Computed values

Q: What does PET-OMat-S (machine-learned potential) give for Na4SeSO8 (space group F222) (uniaxial [100] strain of -1.2%)?
A: The cell volume per atom is 13.8 Å³/atom.

Task: estimate the r2SCAN meta-GGA result for Ti9Nb (space group P-6m2) (uniaxial [0001] strain of +3%).
Answer: cell parameter a 2.904 angstrom, c 24.16 angstrom, mass density 4.928 g cm⁻³, ⟨d_NN⟩ 2.896 angstrom, d_min(Nb–first shell) 2.904 angstrom and first-shell Nb bond distance (max.) 3.031 angstrom

Task: estimate the CHGNet 0.3.0 (machine-learned potential) result for Co3O4 (space group Fd-3m).
Answer: cell volume per atom 9.7 Å³/atom
Measurements on it find a volume of 9.37 Å³/atom (diffraction).

Task: estimate the DFT (PBE) result for B2 TaRu (remark: doubtful).
Answer: average Fermi velocity 3.019 10⁵ m/s

Task: estimate the DFT-LDA result for GaAl4Sb5 (space group Cm) (remark: doubtful: it includes the strain energy of another functional's geometry).
Answer: formation energy -0.17 eV/atom

Q: What does DFT (PBE) give for Sc2HfGeO7 (space group Cmc21) (on the lattice of Sc2TiGeO7)?
A: The ⟨d_NN⟩ is 1.947 angstrom and the average distance from the Hf site to its 5 nearest neighbors is 2.028 angstrom.

Task: estimate the DFT (PBEsol) result for ScInO3 (space group R32).
Answer: conduction-band effective mass 0.35 m_0

Q: What does DFT (PBE) give for In2GaP2As (space group Imm2)?
A: The calculated lowest direct bandgap is 0.597 eV.

Q: What does DFT-LDA give for Zn7S6Se (space group Imm2)?
A: The lowest Γ-point phonon frequency excluding acoustic modes (imaginary reported as negative) is 44.74 cm⁻¹.

Q: What does DFT (PBE) give for Pt3Cd3In2 (space group Pmm2) (-1.5% strain along the [010] axis, no transverse cell relaxation)?
A: The calculated band gap is 0.00 eV.

Q: What does MACE-MPA-0 (machine-learned potential) give for Co2NiSn2S2 (space group C2/m)?
A: The Hill shear modulus is 53.60 GPa and the VRH Young's modulus is 135.9 GPa.

Q: What does PW91 give for RuIrSi4 (space group R-3m) (+1% biaxial strain in the (0001) plane)?
A: The DOS within ~0.2 eV of E_F is 0.534 states/eV per atom.